At the GGA-PBEsol level, MgCdSn$_2$O$_6$ in #146 (+1% uniaxial strain along [1-100]) shows a harmonic mean of the directional hole effective masses of 2.176 mₑ, an E(ε) − E(0) of 0.685 meV per atom and an applied uniaxial stress (σ > 0 for tension) of 1.947 GPa.
At the GGA-PBEsol level, a sheet of Sb2O2ClBr (+1.2% uniaxial strain in its plane, at right angles to a shortest lattice vector) shows a harmonic mean of the directional hole effective masses of 0.645 mₑ, an E(ε) − E(0) of 0.724 meV per atom and a σ$_{2D}$ (uniaxial, tensile positive) of 0.901 N/m.
At the GFN1-xTB (tight binding) level, 2H-WSe$_2$ (+0.75% biaxial strain in the (0001) plane) shows a harmonic mean of the directional hole effective masses of 0.725 mₑ, an E(ε) − E(0) of 1.338 meV per atom and an average in-plane stress (tensile positive) of 1.475 GPa. When WSe2 (1H monolayer, P63/mmc) is measured, the hole mass is 0.4 m_e (monolayer, doped, scanning SET compressibility).
According to r²SCAN, ScGa$_2$AlSe$_6$ in #146 has a harmonic mean of the directional hole effective masses of 1.071 mₑ.
At the WC level, SnSi$_2$O$_6$ in #5 (at 6 GPa) (remark: doubtful) shows a harmonic mean of the directional hole effective masses of 2.748 mₑ.
At the DFT-LDA level, TiSi$_2$C$_3$ in #156 (-2.25% biaxial strain in the (0001) plane) (remark: doubtful) shows a harmonic mean of the directional hole effective masses of 0.860 mₑ.
At the r²SCAN level, B1 AgCl (+0.8% biaxial strain in the (111) plane) (remark: doubtful) shows a harmonic mean of the directional hole effective masses of 0.706 mₑ.
According to GGA-PBE, Zn$_5$S$_4$Se in #160 has a harmonic mean of the directional hole effective masses of 0.390 mₑ.